Calculated properties

kesterite-type copper zinc germanium selenide | MS2 | unit cell dimension a 5.574 Å | length of lattice vector c 11.069 Å; vs expt.: a = 5.61 Å (X-ray diffraction)
chalcopyrite copper aluminum ditelluride | optB88-vdW | formation energy -0.37 eV per atom
1T-TiTe2 (P-3m1) | RPBE (remark: it relaxed far from the starting structure) | formation energy -0.71 eV per atom; vs expt.: formation enthalpy -50.9 kcal/mol
Cs<sub>2</sub>Cd<sub>3</sub>Te<sub>4</sub> (No. 72), lattice parameters and atomic positions from r2SCAN+rVV10 | r2SCANh | calculated minimum vertical gap between the valence and conduction bands 2.70 eV; vs expt.: band gap 2.45 eV (direct)
HoIr2 (Fd-3m) | PBE+D3 | average volume per atom 17.5 Å^3/atom; vs expt.: volume 17.51 Å³/atom (diffraction)
pyrite-type nickel disulfide | vdW-DF-cx | average volume per atom 14.3 Å^3/atom; vs expt.: volume 15.24 Å³/atom (135 K, diffraction)
Td-tungsten ditelluride | r2SCAN+D4 (remark: the same as without the splitting, since it is a metal in r²SCAN+D4) | maximum phonon frequency at Γ with the non-analytical term correction 240 cm^-1
delafossite LaCuO<sub>2</sub> (No. 166) | LAK | average volume per atom 18.7 Å^3/atom; vs expt.: volume 18.10 Å³/atom (diffraction)
Na2O2 (P-62m) | r2SCAN meta-GGA | average volume per atom 12.0 Å^3/atom; vs expt.: volume 12.48 Å³/atom (diffraction)
MnPSe<sub>3</sub> (manganese phosphorus triselenide) (No. 148) | HSEsol | average volume per atom 23.9 Å^3/atom
In<sub>2</sub>Te<sub>3</sub> (indium(III) telluride) (No. 44) | PBE+D3 | average volume per atom 35.2 Å^3/atom; vs expt.: In2Te3 (F-43m): volume 35.18 Å³/atom (diffraction)
ilmenite cobalt titanate | PBE+U | formation energy -2.54 eV per atom; vs expt.: formation enthalpy -1208 kJ/mol (298 K, Kubaschewski's thermochemical tables)
YMnO3 (P63cm) | MS2 | spin magnetic moment μ<sub>S</sub> on the manganese atom 3.09 μB; vs expt.: ordered moment 2.9 μB (hexagonal, for Mn, 30 K, neutron powder diffraction)
Nb<sub>2</sub>CAs MAX phase | RPBE | bulk modulus B<sub>0</sub> 196 GPa; vs expt.: bulk modulus 224 GPa (295 K, synchrotron X-ray diffraction in a diamond anvil cell to 41 GPa)
Ni (Fm-3m) | PBE+D3 | average volume per atom 10.5 Å^3/atom; vs expt.: volume 10.94 Å³/atom (293 K, diffraction)
rock-salt SrSe (Fm-3m), on the r2SCAN+rVV10 structure | HSE06 hybrid DFT (remark: on the structure from r²SCAN+rVV10, of the electrons alone, at long wavelengths) | optical index n 2.16 | optical birefringence 0.000; vs expt.: refractive index 2.22 (at 589 nm)